Ta2AgRbO6 in Fm-3m by DFT (LDA) -> volume 12 Å³/atom
Al3CoO6 in R3 by DFT (r2SCAN) -> volume 9 Å³/atom
CaPdN in P4/mmm by r2SCAN+rVV10 -> volume 16 Å³/atom
Mo5Ni3P4 in Pm by DFT (r2SCAN) -> volume 13 Å³/atom
Zn10Cs2P3Br13 in Cm by r2SCAN+rVV10 -> volume 28 Å³/atom
ScCsI3 in P6_3/mmc by DFT (r2SCAN) -> volume 42 Å³/atom
Ba2ZnTeO6 in C2/m by DFT (r2SCAN) -> volume 14 Å³/atom
Sn2Ni2Tb in P4/nmm by DFT (r2SCAN) -> volume 19 Å³/atom
Cu2O in Pn-3m by r2SCAN+rVV10 -> volume 13 Å³/atom [measured: volume 12.96 Å³/atom (diffraction)]
W2B in Cmcm by DFT (r2SCAN) -> volume 12 Å³/atom [measured: W2B (I4/mcm): volume 12.26 Å³/atom (diffraction)]
Sr3SiI2 in C2/m, spin-restricted by r2SCAN+rVV10 -> volume 38 Å³/atom
In3Se3Cl in P3m1 by HSE06+D3 -> volume 27 Å³/atom